Simulation summary

formula & space group & system & functional & remark & theoretical smallest valence-to-conduction band gap at the same k-point [eV] & experiment \\
\hline
CdSn$_5$S$_6$ & Pm, no. 6 & +1.5% biaxial strain in the (010) plane & DFT (LDA) & - & 0.758 & - \\
ordered W$_{0.5}$Mo$_{0.5}$Se$_2$ & P-6m2, no. 187 & -1.6% biaxial strain in the (0001) plane & PBE0@PBE & - & 2.842 & unstrained W0.5Mo0.5Se2 (alloy, P63/mmc): smallest direct gap 1.56 eV (optical absorption at room temperature) \\
ordered Hf$_{0.5}$Zr$_{0.5}$O$_2$ & P-4m2, no. 115 & - & optB88-vdW & - & 4.199 & - \\
1T-ZrSe$_2$ & P-3m1, no. 164 & on the lattice of SnSe2 & DFT (LDA) & doubtful: the gap is so narrow that the bands may be crossed or inverted & 0.733 & unstrained ZrSe2 (P-3m1): smallest direct gap 1.61 eV \\